Simulation summary

LDA gives a 2D form of BN (boron nitride) a calculated minimum vertical band gap of 4.614 eV.
PBE predicts that TaNbV$_{2}$O$_{10}$ in No. 6 has an E$_{f}$ of -2.51 eV atom⁻¹.
PBE predicts that Pb$_{2}$ZrTiO$_{6}$ (PZT 50/50) in No. 38 (+1% [010] uniaxial strain) has a unit-cell parameter a of 4.033 Å, a b of 8.108 Å, a unit-cell edge length c of 8.737 Å, a crystal density of 7.549 g/cm³, a mean distance to the closest neighbouring atom of 2.043 Å and a min. Pb–1NN distance of 2.451 Å.
PBE gives Ba$_{2}$ZrTiO$_{6}$ in No. 123 a G$_{VRH}$ of 98.75 GPa, a Young's modulus (Voigt–Reuss–Hill average) of 244.4 GPa, a single-crystal elastic constant C11 of 290.9 GPa, a single-crystal elastic constant C12 of 87.62 GPa and a single-crystal elastic constant C13 of 89.48 GPa.
SevenNet-l3i5+D3(BJ) (machine-learned potential) predicts that Li2TaNbO6 in R-3 has an E$_{f}$ of -2.61 eV atom⁻¹.
HSE06 predicts that Pb2SeTe in R3m has a calculated minimum vertical band gap of 1.540 eV. As measured, PbSe0.5Te0.5 (alloy, Fm-3m) has a band gap of 0.3 eV (300 K, optical gap).
PBE+D3(BJ) predicts that hexagonal ReV2WS8 in P-6m2 (keeping the WMo2ReS8 lattice) (remark: doubtful) has an average DOS within approximately ±0.4 eV of the Fermi level of 0.481 states/eV per atom and a largest single-site spin moment (m$_{max}$) of 0.603 Bohr magnetons.
GW (G₀W₀@LDA) predicts that BaAlSiH in P3m1 (-1.6% biaxial strain in the (0001) plane) has a calculated electronic band gap of 1.06 eV.
MACE-MPA-0 (machine-learned potential) predicts that Bi$_{2}$FeScO$_{6}$ in No. 146 has a G$_{VRH}$ of 42.57 GPa, a Young's modulus (Voigt–Reuss–Hill average) of 112.7 GPa, a single-crystal elastic constant C11 of 199.4 GPa, a single-crystal elastic constant C12 of 106.8 GPa, a single-crystal elastic constant C13 of 53.90 GPa and a single-crystal elastic constant C33 of 154.5 GPa.
r2SCAN gives Zr$_{2}$TiPdSi$_{4}$ in No. 6 an average DOS within approximately ±0.2 eV of the Fermi level of 0.374 states/eV per atom.
LAK predicts that Bh CoPt in No. 187 (at a pressure of 4 GPa) has an average DOS within approximately ±0.2 eV of the Fermi level of 0.777 states/eV per atom, a mean carrier speed at the Fermi energy of 4.529 10⁵ m/s, a spin polarisation of the electronic states near the Fermi level of -66.39 % and a largest single-site spin moment (m$_{max}$) of 2.137 Bohr magnetons. Experimentally, CoPt (CuAuI type, P4/mmm) at ambient pressure has an ordered moment of 1.6 μB (for Co, ordered).
PBE gives MoWN$_{2}$ in No. 156 (under biaxial strain of +0.5% in the (10$\bar{1}$0) plane) a volume of 10.2 Å^3/atom.
rev-vdW-DF2 gives Pb$_{2}$Si$_{4}$C$_{5}$Ge in No. 156 a crystal density of 6.277 g/cm³, a mean distance to the closest neighbouring atom of 2.023 Å, a unit-cell parameter a of 3.191 Å, a unit-cell edge length c of 19.79 Å and a mean first-shell distance at the Pb site of 2.253 Å.
PBEsol predicts that Pb$_{4}$FeRuTa$_{2}$O$_{12}$ in No. 139 (-1% [100] uniaxial strain) has a net magnetization of 0.30 μ_B/atom.
PET-OMAD-S+D3(BJ) (machine-learned potential) predicts that CaGa$_{4}$O$_{7}$ in No. 15 (under biaxial strain of +1% in the (001) plane) has a strain energy per atom of 1.375 meV per atom and an average in-plane stress (σ$_{xx}$ + σ$_{yy}$)/2 (tensile > 0) of 1.662 GPa.
PBEsol predicts that Cd$_{3}$SSe$_{2}$ in No. 146 (under biaxial strain of +3% in the (0001) plane, other dimensions fixed) has a hole eff. mass (directional harmonic avg.) of 0.176 m_0, a strain energy per atom of 16.22 meV per atom and an average in-plane stress (σ$_{xx}$ + σ$_{yy}$)/2 (tensile > 0) of 3.263 GPa.
PET-MAD-S 1.6 (machine-learned potential) predicts that a 2D form of Sb$_{2}$Se$_{3}$ (antimony selenide) (+1% equibiaxial in-plane strain) has a strain energy per atom of 0.766 meV per atom and a mean in-plane 2D stress (positive = tensile) of 0.304 N/m.
LDA gives In$_{4}$B$_{3}$P$_{7}$ in No. 8 a volume of 18.3 Å^3/atom.
GFN1-xTB (tight binding) gives InGaAlP$_{3}$ in No. 156 (-1.5% [1$\bar{1}$00] uniaxial strain) a lowest optical phonon frequency at Γ (imaginary shown as negative) of 49.32 cm^-1.
PBEsol gives Sr$_{2}$ZnOsO$_{6}$ in No. 225 a volume of 12.4 Å^3/atom.
PET-MAD-S 1.6 (machine-learned potential) predicts that Sr2NI in R-3m has an E$_{f}$ of -1.40 eV atom⁻¹.
r2SCAN+rVV10 predicts that LiSbO$_{2}$ in No. 156 (at a pressure of 1 GPa) (remark: doubtful: it relaxed to a cell whose proportions differ from the given one's by over 8%) has a hole eff. mass (directional harmonic avg.) of 1.199 m_0.
PBEsol gives In$_{6}$P$_{5}$Sb in No. 8 (+0.5% [100] uniaxial strain) a longest P–X distance (X = first-shell neighbor) of 2.597 Å and a mean transverse strain ε$_{trans}$ of -0.172 %.
HSE06 predicts that LiInSeTe in P3m1 has a calculated electronic band gap of 0.86 eV.